Calculated properties

ordered AlP₀.₈₇₅As₀.₁₂₅ (Pmm2, orthorhombic) was studied in MACE-MPA-0 (machine-learned potential), where its G_VRH equals 43.63 GPa and its isotropic Young's modulus in the Voigt–Reuss–Hill (VRH) scheme equals 113.6 GPa.

ScTiO3 (R-3c) (on the lattice of ScYO3) was studied in DFT (r2SCAN), where its magnetic moment equals 0.20 μB per atom.

Within PBEsol+D3, trigonal Te (P3221) (+0.8% uniaxial strain along [11-20]) (remark: without LO-TO splitting) is found to have a highest phonon wavenumber at q = 0 (without LO–TO splitting) of 131 cm^-1. Experimentally, unstrained Te (P3221) has a highest zone-centre phonon of 142 cm⁻¹ (Raman).

ordered CdS₀.₅Te₀.₅ (P4̄m2, tetragonal) ((110) biaxial strain, ε = +0.5%) was studied in DFT (PBE), where its strain energy per atom equals 0.098 meV atom⁻¹ and its average in-plane normal stress (+ tensile, − compressive) equals 0.207 GPa.

ordered Cd₀.₅Zn₀.₅O (R3m, rhombohedral) ((101̄0) biaxial strain, ε = +3%) was studied in DFT (PBE), where its cell volume per atom equals 14.8 Å³/atom.

KLaTi₂O₆ (Amm2, orthorhombic) (-2% axial strain in the [001] direction) was studied in DFT (PBE), where its lowest optical phonon frequency at Γ (imaginary shown as negative) equals -63.59 cm^-1, its relative permittivity ε_r (electronic contribution, averaged over directions) equals 6.337 and its long-wavelength index of refraction (isotropic average) equals 2.517.

Within DFT (PBE), a sheet of ordered In₀.₅Ga₀.₅S (remark: doubtful) is found to have an ionization potential (IP) of 6.48 eV.

Zr3Pt (P63/mmc) was studied in DFT (PBEsol), where its formation energy per atom equals -0.42 eV atom⁻¹.

Within WC, L12 YTl₃ is found to have a mean Fermi velocity ⟨v_F⟩ of 7.128 10⁵ m/s.

Within DFT-LDA, WMoSTe₃ (Imm2, orthorhombic) ((010) biaxial strain, ε = -3%) is found to have a strain energy per atom of 25.95 meV atom⁻¹ and an average in-plane normal stress (+ tensile, − compressive) of -6.401 GPa.

Within SevenNet-0 (machine-learned potential), NaLaTi₂O₆ (Fm3̄m, cubic) is found to have an incompressibility of 176 GPa.

Within DFT (PBEsol), AgCuAl₂ (P4mm, tetragonal) (-1.5% axial strain in the [100] direction) is found to have a calculated band gap of 0.00 eV.

Within HSE06@PBE, HfZr3O8 (Amm2) (-3% biaxial strain in the (001) plane) is found to have a calculated lowest direct bandgap of 6.490 eV.

Within DFT (PBE), ZnCdNi4O8 (F-43m) is found to have a magnetic moment of 0.29 μB per atom.

Within DFT-LDA, GaBNAs (P6̄m2, hexagonal) (+1% axial strain in the [112̄0] direction) is found to have a lowest optical phonon frequency at Γ (imaginary shown as negative) of 33.78 cm^-1.

A sheet of GeSSe (with the lattice vectors of SnSSe) was studied in HSE06@PBE (remark: doubtful), where its ionization potential (IP) equals 6.76 eV.

In₂GeSiO₇ (Cm, monoclinic) (+0.75% axial strain in the [100] direction) was studied in PBE+D3(BJ), where its calculated band gap equals 2.45 eV.

ZnBi2PbO6 (R3) was studied in MACE-MPA-0 (machine-learned potential), where its incompressibility equals 79 GPa.

Within PET-OMat-S (machine-learned potential), ZnSiN2 (P3m1) is found to have a cell volume per atom of 10.8 Å³/atom.

Within GFN1-xTB (tight binding), GeSi5C6 (P3m1) (on the lattice of SnSi5C6) is found to have an electron effective mass m* of 0.67 m₀.

KBaI₃ (P4/mbm, tetragonal) was studied in GLLB-SC, where its calculated band gap equals 6.77 eV.

NaTiNBr (R3m) (+1.5% biaxial strain in the (0001) plane) was studied in DFT (PBEsol), where its relative change in the (0001) interplanar spacing equals -0.658 %.

Fe₄CoPd₂Ni (R3m, rhombohedral) was studied in DFT-LDA, where its cell volume per atom equals 11.8 Å³/atom.

Fe₂Co₂PtNi (Amm2, orthorhombic) was studied in DFT (PBEsol), where its N(E) within ~0.2 eV of E_F equals 0.894 states/eV per atom, its spin polarization near E_F equals -51.13 % and its max. atomic spin moment m_s equals 2.726 μ_B.

Within MEAM (force field), Fe₇Co (P2/m, monoclinic) (under uniaxial strain of -3% in the [010] direction, other dimensions fixed) is found to have a strain energy per atom of 11.60 meV atom⁻¹ and a tension-positive uniaxial stress of -10.99 GPa.

Pt4SiGe3 (Pm) was studied in MACE-MPA-0 (machine-learned potential), where its G_VRH equals 48.19 GPa and its isotropic Young's modulus in the Voigt–Reuss–Hill (VRH) scheme equals 131.0 GPa.

Cd2SSe (I212121) was studied in DFT (r2SCAN), where its maximum first-shell bond length around sulfur equals 2.561 Å.

LiAgF₄ (P2₁/c, monoclinic) (+3% axial strain in the [100] direction) was studied in PET-MAD-S 1.6+D3(BJ) (machine-learned potential), where its strain energy per atom equals 2.573 meV atom⁻¹ and its tension-positive uniaxial stress equals 1.880 GPa.

ordered GaSe₀.₇₅S₀.₂₅ (P3m1, trigonal) (+2% axial strain in the [11̄00] direction) was studied in PBE+D3(BJ), where its calculated lowest direct bandgap equals 0.724 eV.

In₂CS (P3m1, trigonal) ((0001) biaxial strain, ε = -1%) was studied in PBEsol+D3(BJ), where its strain energy per atom equals 2.432 meV atom⁻¹ and its average in-plane normal stress (+ tensile, − compressive) equals -1.981 GPa.

MnFeAlAs (P2₁, monoclinic) (+2% axial strain in the [100] direction) was studied in WC, where its N(E) within ~0.2 eV of E_F equals 0.598 states/eV per atom, its spin polarization near E_F equals -58.75 % and its max. atomic spin moment m_s equals 2.043 μ_B.

Co4B3 (C2/c) (+1% uniaxial strain along [001], other dimensions held) was studied in PET-OMat-S (machine-learned potential), where its strain energy per atom equals 1.004 meV atom⁻¹ and its tension-positive uniaxial stress equals 3.831 GPa.